Calculated properties

[r²SCAN] AlInS3 (Cc): average volume per atom = 27 Å^3/atom
[optB86b-vdW] BaPdCdGa (R3m), +1% uniaxial strain along [0001]: average volume per atom = 26 Å^3/atom
[PET-MAD-S 1.6 (machine-learned potential)] Ga4CO4 (I-4): average volume per atom = 13 Å^3/atom
[vdW-DF-C09] MgBi2O6 (P-31m): average volume per atom = 13 Å^3/atom
[HSE] NiPtAg2O4 (P2/m), +3% uniaxial deformation along [010]: average volume per atom = 13 Å^3/atom
[rSCAN] B1 beryllium telluride: average volume per atom = 19 Å^3/atom
[HSE] CuAgIn2Se2Te2 (P1): average volume per atom = 29 Å^3/atom
[r²SCAN] CaGaAlSe2S2 (P2_1): average volume per atom = 25 Å^3/atom
[GGA-PBEsol] NbTi5C6 (P-3m1), +1.5% uniaxial deformation along [0001]: average volume per atom = 10 Å^3/atom
[SG4] ZrHfAg (P4/nmm): average volume per atom = 20 Å^3/atom
[EAM (force field)] TaPt (Pmma), +1% uniaxial strain along [001] (remark: doubtful: it relaxed to a cell whose proportions differ from the given one's by over 8%): average volume per atom = 17 Å^3/atom
[GGA-PBEsol] GaAlP2 (Pmc2_1): average volume per atom = 20 Å^3/atom
[PBE0+SOC] Rb2Na4Ag2SO3 (Pm): average volume per atom = 22 Å^3/atom
[GGA-PBEsol] Sc2S (P4/nmm), under biaxial strain of +0.75% in the (100) plane: average volume per atom = 20 Å^3/atom
[HSE] CsRbGeBrCl3 (Imm2): average volume per atom = 35 Å^3/atom
[rev-vdW-DF2] Sc3Zr (Pm-3m): average volume per atom = 23 Å^3/atom
[r²SCAN] CsK4H5 (C2/m): average volume per atom = 25 Å^3/atom
[r²SCAN] YCuOSe (P4/nmm): average volume per atom = 16 Å^3/atom
[HSE] BaSrCu4O6 (C2/m): average volume per atom = 14 Å^3/atom
[MACE-MPA-0 (machine-learned potential)] SrW2Si2C (P4/mmm): average volume per atom = 17 Å^3/atom
[GGA-PBEsol] Ca2ZrTiO6 (C2/m): average volume per atom = 12 Å^3/atom
[HSEsol+SOC] ZrRhPtPd (Pmmm): average volume per atom = 15 Å^3/atom
[HSE06+D3] Ga2TeSe (R3m): average volume per atom = 28 Å^3/atom
[revTPSS] C15 TiCr2, under biaxial strain of -1.5% in the (001) plane: average volume per atom = 13 Å^3/atom; vs observed: unstrained TiCr2 (P63/mmc): volume = 14.05 Å³/atom (diffraction)